Simulation summary

r²SCAN gives trirutile ZnSb2O6 a density of 6.58 g/cm³, an energy above competing phases of -117 meV/atom and a cohesive energy of 4.19 eV/atom. Measurements on it find a density of 6.635 g/cm³ (ordoñezite).
HSE06 gives CaMgO2 in R-3m a theoretical band gap of 6.05 eV.
r²SCAN gives Pb16Tm7LuSb8O48 (10-1) in C2 a surface energy of 1.02 J/m2.
r²SCAN predicts that WGe2 (113) in Pnma has a work function of 4.54 eV.
r2SCAN+U+rVV10 gives TiGeO3 in R-3 an energy of formation of -2.45 eV/atom.
the study of doping limits (r2SCAN+rVV10, against HSE06's band edges) predicts that CaSb2Te4 in R-3m has a n-type doping limit below the conduction-band bottom of 0.69 eV and a p-type doping limit above the valence-band top of 0.37 eV.
HSE06 with spin-orbit coupling where it matters, at 300 K predicts that TiSnO4 in I41md has a density-of-states mass of the electrons in HSE06 of 1.07 mₑ.
HSE06 gives triclinic Mg2V2O7 a theoretical least direct gap of 4.25 eV.
the study of a defect (r2SCAN+rVV10, against HSE06's band edges) predicts that Ir on Pt's site in Pt(CH5N)2(C5H6ON3)2·4H2O in P-1 has a dopant's formation energy in mid-gap of 1.47 eV.
r²SCAN gives a neutral Zn vacancy in NaZnP in P63/mmc (Zn-rich) a defect formation energy of 2.36 eV.
r2SCAN+rVV10 gives CaAl2Se2S2 (011) in Cccm a surface energy of 0.32 J/m2.
r²SCAN gives a neutral O vacancy in ZnGeTeO6 in P42nm (O-rich) a defect formation energy of 2.33 eV.
r²SCAN gives Cs3GeSe3 in C2/c an electronic permittivity by r2SCAN of 4.29.
the study of a defect (r2SCAN, against HSE06's band edges, with one trapped carrier's self-interaction removed) gives Na at the Rh position (Na_Rh) in Sc3RhO6 in R-3 a defect's formation energy in mid-gap, under the growth that favours it of 0.45 eV and a defect's formation energy in mid-gap on its cheapest site, under the growth that favours it of 0.45 eV.
r²SCAN gives a dilute As solute in Ti2SiC MAX phase a heat of solution of As on C's site of 1.72 eV, a heat of solution of As on C's site at saturation of 2.77 eV and a change of volume by one atom of As on C's site of 14.5 Å³.
r2SCAN+rVV10 gives Ag3SbTe4 in I-42m a volume of 32.5 Å³/atom.
r2SCANh predicts that La17Bi6GaO36 in P1 has a theoretical band gap with spin-orbit coupling of 3.51 eV, a density of 6.61 g/cm³ and an energy above competing phases of 89 meV/atom.
r2SCAN+rVV10 gives NiAs-type NiSb a volume of 16.9 Å³/atom. Experimentally, it has a volume of 17.22 Å³/atom (diffraction).
optB86b-vdW predicts that Mn7ZnN2 in P4/mmm has a theoretical band gap of 0.00 eV.
r2SCAN+rVV10 predicts that Cu16Hg8AuSi7Te24S8 (10-1) in P1 has a surface energy of 0.49 J/m2.
r²SCAN predicts that Mg4Hf12ON15 in I4/mmm (no spin) has a volume of 11.3 Å³/atom.
r2SCAN+rVV10 predicts that gamma-InSe in R3m has a volume of 29.4 Å³/atom.
r2SCANh gives Ba8Sr8Ti15GeO48 in Imm2 a theoretical band gap of 3.14 eV.
r²SCAN gives Cd2ZnS3 (100) in Imm2 a surface energy of 0.46 J/m2.